TM predicts that ordered PbTe0.5Se0.5 [Ima2, #46] (constrained to the In2TeSe lattice) has a calculated energy gap of 0.0 eV. As measured, unstrained PbTe0.5Se0.5 (alloy, Fm-3m) has a band gap of 0.3 eV (300 K, optical gap).
r²SCAN+D3(BJ)-ATM gives Ta3HfO8 [I-42m] (on the lattice of Ta3TiO8) a calculated energy gap of 0.0 eV.
HISS gives La4In3 [R-3] a calculated energy gap of 0.0 eV.
HSEsol predicts that Mg5CaAs4 [P-3m1, #164] ((0001) in-plane biaxial strain of +2%) has a calculated energy gap of 1.4 eV.
r²SCANh gives Cd3HgSe4 [Pmm2] a calculated energy gap of 1.1 eV.
rev-vdW-DF2 gives ordered Mg0.5Cd0.5Sn2O3 [Pm, #6] ((001) in-plane biaxial strain of -1%) a calculated energy gap of 0.3 eV.
r²SCAN0 predicts that Hg3S2Se [R3m, #160] has a calculated energy gap of 0.8 eV.
r²SCAN+D3(BJ) predicts that ordered MoReS2.5Te0.5Se [Pm, #6] (uniaxial strain ∥ [100]: +1.5%, transverse dimensions constant) has a calculated energy gap of 0.0 eV.
GW (G₀W₀@PBEsol) gives MoSi2-type AlCr2 (under an applied pressure of 4 GPa) a calculated energy gap of 0.0 eV.
DSH+SOC predicts that GeSSe [Ima2, #46] (constrained to the SiSSe lattice) has a calculated energy gap of 2.9 eV.
SCAN+rVV10 gives C20H28Br2O4 [P2_1/c, #14] (under an applied pressure of 4 GPa) a calculated energy gap of 3.9 eV.
HISS gives Rh4Fe3Si [I4/mmm, #139] a calculated energy gap of 0.0 eV.
HSE06 predicts that Al10In2AsP7Sb4 [Cm, #8] (constrained to the Ga2Al10AsP7Sb4 lattice) has a calculated energy gap of 0.8 eV.
WC predicts that ordered Na3OCl0.5Br0.5 [Cmmm, #65] has a calculated energy gap of 2.0 eV.
HSE06 gives Zn2Mg4Ba3Sb6 [P31m, #157] (uniaxial strain ∥ [11-20]: -2.4%, transverse dimensions constant) a calculated energy gap of 1.0 eV.
HSE06 predicts that Ga4ScY3O12 [Pm, #6] has a calculated energy gap of 5.8 eV.